Simulation summary

## FeScC2 (space group Amm2), +1.6% biaxial strain in (001), no Poisson relaxation
HISS results
calculated band-gap energy: 0.00 eV

## half-Heusler YNiBi (space group F-43m)
HSEsol results
calculated band-gap energy: 0.31 eV

## Ba2Si3O8 (space group P21), +1.5% biaxial strain in the (001) plane, other dimensions held
HSEsol+SOC results
calculated band-gap energy: 6.07 eV

## Y3AlN (space group Pm-3m)
DFT-LDA results
calculated band-gap energy: 0.00 eV

## Al3Te2Se2 (space group C2/m)
PBEsol+D4 results
calculated band-gap energy: 0.00 eV

## YCaSe2 (space group P4/mmm)
DFT-LDA results
calculated band-gap energy: 0.00 eV

## PbLa2I2 (space group R-3m), +0.5% isotropic strain within the (001) plane
DFT-LDA results
calculated band-gap energy: 0.33 eV

## Ni2MnSb (space group P42/mmc)
DFT (PBEsol) results
calculated band-gap energy: 0.00 eV

## HgSb2SeSCl2 (space group Cm)
r2SCAN meta-GGA results
remark: doubtful: two programs disagree under PBEsol
calculated band-gap energy: 1.21 eV

## Pt3RuZr2Si4 (space group P-4m2), pressure: 15 GPa
MS-PBEl results
calculated band-gap energy: 0.00 eV

## Cr2HgO4 (space group I41/amd), -1% isotropic strain within the (100) plane
GW (G₀W₀@r2SCAN) results
calculated band-gap energy: 1.74 eV

## NbTa2Pt2Al4 (space group C222), at 4 GPa
HSE03 results
calculated band-gap energy: 0.00 eV

## Tl6Zr (space group Fm-3m)
HSE06 hybrid DFT results
calculated band-gap energy: 0.00 eV

## CuAu-ordered InCuS2 (space group P-4m2), +0.8% isotropic strain within the (001) plane
rMS-RPBEl results
remark: doubtful: the gap is so narrow that the bands may be crossed or inverted
calculated band-gap energy: 0.13 eV
measured: unstrained InCuS2 (chalcopyrite, I-42d): band gap = 1.53 eV (single crystal, 300 K, spectroscopic ellipsometry)

## zinc-blende BeS, -2% isotropic strain within the (001) plane
DFT-LDA results
calculated band-gap energy: 3.61 eV
measured: unstrained BeS (F-43m): band gap = 5.5 eV

## Sn5S2SeTe2 (space group R-3m), cell parameters taken from Ge5S2SeTe2
HSE06 hybrid DFT results
calculated band-gap energy: 0.00 eV